First-principles data

[r2SCAN+rVV10] orthorhombic bromine chloride (BrCl) [No. 39]: volume per atom = 28 A^3/atom
[DFT-r2SCAN] monoclinic K2Zn2O3 [No. 14]: volume per atom = 15 A^3/atom
[r2SCAN+D4, averaged at 300 K] hexagonal butter of antimony (SbCl3) [No. 194]: ⟨mh*⟩ = 1.24 m_0
[r2SCAN+rVV10] cubic K2SiF6 [Fm-3m] (remark: without LO-TO splitting): highest phonon wavenumber at q = 0 (without LO–TO splitting) = 735 1/cm [measured: highest zone-centre phonon = 722 cm⁻¹ (cubic, powder, infrared and INS)]
[PBEsol, Reuss's bound at 300 K] Pr3Mg2Au3Pb [Amm2]: PBEsol Reuss bulk modulus KR at 300 K = 68.9 GPa
[r2SCAN+D4] hexagonal MoP2Se2 [No. 194]: smallest separation ΔE_min to the next band for near-edge hole states = 0.02 eV, hole effective mass in the lightest direction = 0.77 m_0, hole effective mass in the heaviest direction = 1.02 m_0, splitting between the top two valence bands at the VBM = 0.34 eV, average in-plane electron effective mass = 0.29 m_0
[DFT-HSE06] rhombohedral FrLaO2 [No. 166]: calculated minimum vertical gap between the valence and conduction bands = 3.82 eV, mass density = 7.51 g/cc
[DFT-r2SCAN] MgAlGe [P4/nmm]: α_sol (flat surface) = 33 %, negative of the ratio of the real to the imaginary part of the permittivity at 250 nm = 1.92, reflectance (250 nm) = 77 %, T_vis (daylight, 10 nm thick film) = 29 %, polarization contrast in reflectance at 250 nm = 2 points
[DFT-HSE06] tetragonal SrTa2Cl12 [No. 125]: calculated minimum vertical gap between the valence and conduction bands = 3.47 eV, calculated Eg (with SOC) = 3.45 eV
[DFT-r2SCAN] tetragonal VW [No. 129]: E_form = -0.1 eV per atom
[BEEF-vdW] rhombohedral ordered NaCaI1.5Br1.5 [No. 146]: magnetization M = 0.0 Bohr magnetons per atom
[r2SCAN+rVV10] orthorhombic Te6O11Cl2 [No. 63]: E_form = -1.1 eV per atom
[DFT-HSE06] orthorhombic K2NaBP2 [No. 72]: calculated Eg = 1.5 eV
[r2SCAN with independent particles and HSE06's gap] monoclinic Ti2SnO5 [No. 14]: high-frequency dielectric constant ε∞ in the independent-particle approximation = 5.74, Abbe value = 10.1, difference in optical absorption threshold between polarizations = 0.19 eV, maximum theoretical power conversion efficiency (PCE) of a solar absorber layer 500 nm thick = 3.4 %, α at λ = 589 nm = 0.00 per μm
[PBEsol, harmonic] orthorhombic TiMoSn [No. 63], element: Sn: lowest zone-centre optic phonon wavenumber calculated with PBEsol (negative when imaginary) = 110 1/cm, ω_max(Γ) (PBEsol, no NAC) = 292 1/cm, lowest phonon frequency at cell-doubling q-points (PBEsol, negative if imaginary) = 78 1/cm, largest imaginary phonon frequency from PBEsol (shown as negative, 0 if none) = 0 1/cm, upper edge of the PBEsol phonon spectrum = 292 1/cm, PBEsol mean phonon frequency ⟨ω⟩ = 180 1/cm
[DFT-r2SCAN] orthorhombic K2CuP [No. 63]: E_form = -0.4 eV per atom
[DD-r2SCANH with spin-orbit coupling] orthorhombic magnesium metagermanate (MgGeO3) [No. 33]: calculated Eg = 6.3 eV [measured: MgGeO3 (Pbca): optical gap = 5.68 eV (polycrystal, 295 K, diffuse reflectance)]
[DFT-r2SCAN] rhombohedral LiPt2Cu2 [No. 166]: volume per atom = 13 A^3/atom
[PBEsol, harmonic] tetragonal ThAu2Ga2 [No. 139], element: Au: lowest zone-centre optic phonon wavenumber calculated with PBEsol (negative when imaginary) = 36 1/cm, ω_max(Γ) (PBEsol, no NAC) = 191 1/cm, lowest phonon frequency at cell-doubling q-points (PBEsol, negative if imaginary) = 27 1/cm, largest imaginary phonon frequency from PBEsol (shown as negative, 0 if none) = 0 1/cm, upper edge of the PBEsol phonon spectrum = 212 1/cm, PBEsol mean phonon frequency ⟨ω⟩ = 111 1/cm
[PBE, for the best-conducting or the mean polarisation] Y2Zn2Al [Immm], wavelength: 300, thickness: 10: lowest plasmon excitation energy (polarization-averaged or polarized along the best-conducting direction) = 12.84 eV
[PET-OMat] CaIrSi3 [I4mm]: MLIP-predicted thermal pressure coefficient αK_T at 300 K = 3.28 MPa/K
[r2SCAN+rVV10] orthorhombic disodium peroxide (Na2O2) [No. 71]: mass density = 2.54 g/cc, E_compound − E_competing phases = 14 meV/atom, atomization energy per atom = 3.21 eV per atom [measured: Na2O2 (hexagonal, P-62m): density = 2.6 g/cm³]
[DFT-r2SCAN] cubic Sc3AlO [No. 221]: E_form = -1.6 eV per atom
[DFT-r2SCAN] PtSiS [Pbca]: calculated minimum vertical gap between the valence and conduction bands = 1.64 eV